Simulation summary

We ran DFT (PBEsol) on ZrMoO5 (zirconium molybdenum oxide) (Pm) and found that its calculated Eg is 0.7 eV.
When HfZrVS6 (hafnium zirconium vanadium sulfide) (P3m1) (keeping the HfZrVSe6 lattice) is calculated with DFT-LDA, the calculated Eg is 0.0 eV.
As measured, In0.5Ga0.5N (alloy, wurtzite, P63mc) has a band gap of 1.75 eV (film, 295 K, optical absorption). When InGaN2 (indium gallium nitride) (P3m1) is calculated with GW (G0W0 from PBE), the calculated Eg is 0.9 eV.
We ran revPBE on the V-Mn-Co compound VMn5Co4 (P4/mmm) (remark: doubtful) and found that its calculated Eg is 0.0 eV.
When unstrained Ag2O (Pn-3m) is measured, the band gap is 1.2 eV (300 K). We ran HSE06 hybrid DFT on Ag2O (silver oxide) (Fm-3m) (keeping the Na2O lattice) and found that its calculated Eg is 0.0 eV.
We ran PBEsol+D3 on Mg4Se3Te (P3m1) and found that its calculated Eg is 1.5 eV.
When MgAgP (Pnma) (-1.5% biaxial strain in the (001) plane) is calculated with HSE06 hybrid DFT (remark: doubtful: the step to a band edge, which was taken from another method's bands, may not hold here), the calculated Eg is 0.0 eV.
When InSc5N6 (indium scandium nitride) (R32) is calculated with DFT (PBE), the calculated Eg is 1.2 eV.
When InTlTeSe (Ima2) is calculated with r2SCAN meta-GGA, the calculated Eg is 1.0 eV.
When Zn8S4Se3Te (P3m1) is calculated with B3LYP, the calculated Eg is 1.6 eV.
When Hf6CN5 (C2/m) (under uniaxial strain of +1.6% in the [100] direction) is calculated with DFT (PBE), the calculated Eg is 0.0 eV.
When a 2D slab of Sn3SeS5 is calculated with HSE06@PBE, the calculated Eg is 2.2 eV.
We ran r2SCAN meta-GGA on Rb2GeS3 (C2/m) (biaxially strained by +4.5% in the (001) plane) and found that its calculated Eg is 2.7 eV.
We ran HSE06@PBE on In8Te2Se3S3 (Pm) and found that its calculated Eg is 1.1 eV.
We ran DFT (PBE) on W3MoSi8 (C2/m) (-2.25% uniaxial strain along [100], other dimensions held) and found that its calculated Eg is 0.0 eV.
We ran GW (G0W0 from PBEsol) on B2AsSb (P3m1) (biaxially strained by -1.6% in the (0001) plane) and found that its calculated Eg is 1.1 eV.